Task: estimate the HSE result for GeAs2Te4 in R-3m (+2.4% equibiaxial strain in (0001), other strain components zero).
Answer: computed energy band gap 0.48 eV

Q: What does r²SCAN give for MgPt6Si in P4/mmm?
A: The computed energy band gap is 0.00 eV.

Task: estimate the rVV10 result for Hf4S5Te3 in Pm (+0.8% uniaxial strain along [100]).
Answer: lowest q = 0 optical phonon frequency ν_opt (minus sign if imaginary) 18.40 cm-1

Task: estimate the GGA-PBEsol result for NaAsS2 in C2/c.
Answer: average volume per atom 21.8 Å3/atom
In the lab, NaAsS2 (P21/c) shows a volume of 23.13 Å³/atom (diffraction).

Task: estimate the HSE result for VNi6Bi in P4/mmm.
Answer: lowest q = 0 optical phonon frequency ν_opt (minus sign if imaginary) 66.17 cm-1

Task: estimate the GGA-PBEsol result for ordered Cd0.25Mg0.75S0.5Te0.5 in Pm (+1.5% equibiaxial strain in (001), other strain components zero) (remark: without LO-TO splitting).
Answer: highest phonon wavenumber at q = 0 (without LO–TO splitting) 334 cm-1

Q: What does r²SCAN give for Mo2CrMn3 in R-3m (+1% biaxial strain in the (0001) plane)?
A: The ε⊥ (normal to the (0001) plane) is -0.972 %.

Task: estimate the r²SCAN result for MoPt2Ni in P4/mmm.
Answer: average volume per atom 14.3 Å3/atom

Q: What does SevenNet-l3i5 (machine-learned potential) give for MgLu3Y2 in P4/mmm?
A: The bulk modulus B0 is 47 GPa.

Task: estimate the GGA-PBEsol result for NbW3CN3 in P-6m2 (remark: without LO-TO splitting).
Answer: highest phonon wavenumber at q = 0 (without LO–TO splitting) 665 cm-1

Task: estimate the GGA-PBEsol result for ordered Mg0.5Hg0.25Zn0.25Te in P-4m2.
Answer: bulk modulus B0 40 GPa

Q: What does GGA-PBEsol give for ordered Sr3Al2As2.5P1.5 in P1?
A: The electron effective mass is 0.64 m0.

Task: estimate the r2SCAN+D3(BJ) result for ordered In0.5Ga0.5S0.25Se0.75 in R3m.
Answer: computed min. direct gap 0.934 eV

Task: estimate the GGA-PBEsol result for WCo in Pmma.
Answer: mean density of states in a window of roughly ±0.4 eV centred on EF 0.904 states/eV per atom and largest normal-mode wavenumber at the simulation cell's Brillouin-zone center 268.5 cm-1

Task: estimate the HSE result for ScCo2NiC in P4/mmm.
Answer: computed energy band gap 0.00 eV

Q: What does AM05 give for BaSn2O3 in C2/c?
A: The average volume per atom is 20.9 Å3/atom.